With PBEsol, we obtain for a two-dimensional (2D) nanosheet of Sn2SeTe (+1% biaxial strain in its plane) an electron affinity of 3.58 eV.

Calculations on a sheet of ZrSSe (+3% biaxial strain in its plane) with optB88-vdW (remark: doubtful) yield an electron affinity of 5.23 eV.

Calculations on Ti2CS in P63/mmc with MACE-MPA-0 (machine-learned potential) yield a formation energy of -1.27 eV/atom.

With HSE06, we obtain for manganese telluride in Fm-3m (remark: not the ground state) a largest spin moment on one atom of 4.538 μB. As measured, MnTe (NiAs type, P63/mmc) has an ordered moment of 5 μB (for Mn).

With GFN1-xTB (tight binding), we obtain for WMo3S8 in P-6m2 (-2.4% biaxial strain in the (0001) plane) (remark: doubtful: it relaxed to a cell whose proportions differ from the given one's by over 8%; without LO-TO splitting) a highest zone-center phonon of 460 cm-1.

With PBE, we obtain for Ta3Ge2Si4 in C2 (+2% uniaxial strain along [100]) a longest distance from Ta to its first shell of neighbours of 3.297 Å and a mean transverse strain of -0.328 %.

With PBEsol, we obtain for scandium aluminate in R3 (R3 order with 71% unlike pairs) (remark: doubtful) an electron effective mass of 1.42 m_e.

Calculations on Sc4CrB3 in P63/mmc with PBE yield a lattice constant a of 3.268 Å and a lattice constant c of 28.94 Å.

With PET-MAD-S 1.6 (machine-learned potential), we obtain for AgAu2Sn in F-43m a formation energy of 0.07 eV/atom.

Calculations on NaO4I in I41/a with CHGNet 0.3.0 (machine-learned potential) (remark: without LO-TO splitting) yield a highest zone-center phonon of 766 cm-1. In the lab, it shows a highest zone-centre phonon of 847.3 cm⁻¹ (powder, 293 K, Raman).

Calculations on SbVS4 in P-6m2 (on the lattice of SbNbS4) with rVV10 yield a mean distance to the nearest neighbour of 2.579 Å and a mean distance from the V site to its 6 nearest neighbours of 2.478 Å.

With GW (G0W0@PBE), we obtain for YScAlN3 in P3m1 a calculated smallest direct gap of 2.292 eV.